First-principles data

Al2Bi3Br7I2Te3 (Cm, #8) (spin-restricted) was studied in r²SCAN+D4, where its V/N equals 37.3 Å3/atom.

Within DFT-PBE, B2O9S2 (C2, #5) is found to have a V/N of 12.4 Å3/atom.

Within r²SCAN+rVV10, Cl6CuPdRb2 (P21, #4) is found to have a V/N of 26.1 Å3/atom.

Cs2Li2O4Pb (P-1, #2) was studied in DFT-r2SCAN, where its V/N equals 19.7 Å3/atom.

Pt3Si (I4/mcm, #140) was studied in DFT-r2SCAN, where its V/N equals 14.7 Å3/atom.

LuNaO6Si2 (C2/c, #15) was studied in DFT-PBE, where its V/N equals 12.6 Å3/atom.

Al3N4Sc (Pmn21, #31) was studied in DFT-r2SCAN, where its V/N equals 11.3 Å3/atom.

MgBeAl2 (Cmcm) was studied in DFT-r2SCAN, where its V/N equals 15.6 Å3/atom.

Within DFT-r2SCAN, Cr2CoB2 (Immm) (no spin) is found to have a V/N of 8.6 Å3/atom.

Ni2YZn2 (I4/mmm, #139) was studied in DFT (LDA), where its V/N equals 14.8 Å3/atom.

Fe7Mn2Pt3Si8 (P4/mmm, #123) was studied in DFT-PBE, where its V/N equals 11.7 Å3/atom.

Ca2CrNbO6 (P21/c) was studied in DFT-r2SCAN, where its V/N equals 11.4 Å3/atom.

Within DFT-PBE, B4NbTa2 (Immm, #71) is found to have a V/N of 10.5 Å3/atom.

AsI3 (arsenic triiodide) (R-3, #148) was studied in HSE06+D3, where its V/N equals 35.7 Å3/atom. Measurements on AsI3 (R-3) find a volume of 40.19 Å³/atom (diffraction).

A-type Eu2O3 (P-3m1) was studied in DFT-r2SCAN, where its V/N equals 14.3 Å3/atom. When Eu2O3 (Ia-3) is measured, the volume is 16.05 Å³/atom (diffraction).

Within r²SCANh, Ba4Cu3O8Sc (I4/mmm, #139) is found to have a V/N of 15.8 Å3/atom.

GdH4Mo2Nb3 (P4/mmm, #123) was studied in DFT-r2SCAN, where its V/N equals 12.4 Å3/atom.

Cs2SiTe3 (C2/m, #12) was studied in DFT-PBE, where its V/N equals 48.1 Å3/atom.

Within r²SCAN+U, Co2O5Rb2 (C2/m, #12) is found to have a V/N of 15.3 Å3/atom.

Within DFT-r2SCAN, KAgPdF6 (P312) is found to have a V/N of 17.3 Å3/atom.

Li3CuO3 (P42/mnm) was studied in DFT-r2SCAN, where its V/N equals 9.5 Å3/atom.

Within DFT-PBE, BeMnRh2 (P4/mmm, #123) is found to have a V/N of 12.1 Å3/atom.

CuBr2 (copper(II) bromide) (P21/c, #14) was studied in r²SCAN+rVV10, where its V/N equals 24.1 Å3/atom. In experiments on CuBr2 (C2/m), the volume is 25.58 Å³/atom (293 K, diffraction).

CoGeV (Pnma, #62) was studied in DFT-r2SCAN, where its V/N equals 12.9 Å3/atom.